Q: What does PBEsol give for diamond (C) (-1.6% biaxial strain parallel to (001))?
A: The atomic volume is 5.4 Å³/atom.
Experimentally, unstrained C (Fd-3m) has a volume of 5.67 Å³/atom (303 K, diffraction).

Q: What does PBE0@PBE give for rhombohedral B₂AsSb (space group R3m) (+1.5% uniaxial strain parallel to [0001])?
A: The calculated smallest direct gap is 2.872 eV.

Q: What does PET-OMat-S (machine-learned potential) give for GaScIn2N4 (space group I-4m2)?
A: The formation energy is -0.30 eV/atom.

Q: What does PBEsol give for cubic perovskite CdCsF₃ (+1% biaxial strain parallel to (001))?
A: The strain energy is 1.266 meV atom⁻¹ and the half-trace of the in-plane stress tensor (compression negative) is 1.162 GPa.